First-principles data

HSE06+D3 gives BaMg2Bi2 (R-3m) a mean atomic volume of 32.9 Å³/atom. Measurements on BaMg2Bi2 (P-3m1) find a volume of 33.63 Å³/atom (diffraction).
r2SCAN+rVV10 gives Ba2Au2Bi (Immm) a mean atomic volume of 30.9 Å³/atom.
r²SCAN predicts that Sc13Ge16 (Cmcm) has a mean atomic volume of 19.0 Å³/atom.
r²SCAN gives hexagonal Si1 W3 Zr2 (P63/mmc) a mean atomic volume of 17.7 Å³/atom.
r2SCAN+rVV10 gives LiMoIn26P26 (R3m) a mean atomic volume of 24.9 Å³/atom.
r2SCAN+rVV10 predicts that tetragonal Ag2 Te4 Ti1 Tl2 (P42/mcm) has a mean atomic volume of 31.4 Å³/atom.
r²SCAN predicts that tetragonal Co4 Hf1 Si2 (P42/mnm) has a mean atomic volume of 12.4 Å³/atom.
r²SCAN predicts that LiAlTe2 (I-42d) has a mean atomic volume of 30.2 Å³/atom.
r2SCAN+rVV10 predicts that rhombohedral Ge1 Mg1 S2 (R-3m) has a mean atomic volume of 18.8 Å³/atom.
r²SCAN gives Ta9W6TlIn2 (Pmmn) a mean atomic volume of 18.8 Å³/atom.
r²SCAN predicts that cubic Laves phase TaBe2 has a mean atomic volume of 11.5 Å³/atom.
r²SCAN gives triclinic Ga14 O20 S1 (P-1) a mean atomic volume of 10.8 Å³/atom.
r²SCAN predicts that monoclinic Ag1 Cu1 Pt2 Rb2 (C2/m) has a mean atomic volume of 27.9 Å³/atom.
r²SCAN gives tetragonal Lu6 N20 Zr13 (I4/m) a mean atomic volume of 12.6 Å³/atom.
r2SCANh gives triclinic Ge6 S23 Si6 Te1 (P1) a mean atomic volume of 23.7 Å³/atom.
r²SCAN predicts that tetragonal Al9 Co10 Mn1 (I4/m) has a mean atomic volume of 11.4 Å³/atom.
r²SCAN predicts that Tm6YP3S6 (P-31m) has a mean atomic volume of 23.8 Å³/atom.
r²SCAN gives tetragonal O4 Ti1 W1 (I41md) a mean atomic volume of 10.9 Å³/atom.
r²SCAN predicts that orthorhombic Ce1 La1 Lu1 N5 P1 (Fmmm) has a mean atomic volume of 12.7 Å³/atom.
r²SCAN gives hexagonal B1 Na1 Si1 (P63/mmc) a mean atomic volume of 15.9 Å³/atom.
r2SCAN+D4 gives V2O5 (P42/m) a mean atomic volume of 11.8 Å³/atom. When V2O5 (Pmmn) is measured, the volume is 12.91 Å³/atom (diffraction).
r²SCAN gives triclinic La1 Mo5 O72 U1 Y35 (P1) a mean atomic volume of 13.7 Å³/atom.
r²SCAN predicts that rhombohedral C2 Pb2 Zr3 (R-3m) has a mean atomic volume of 18.6 Å³/atom.
HSE gives monoclinic Ge2 Si13 (P21/m) a mean atomic volume of 20.8 Å³/atom.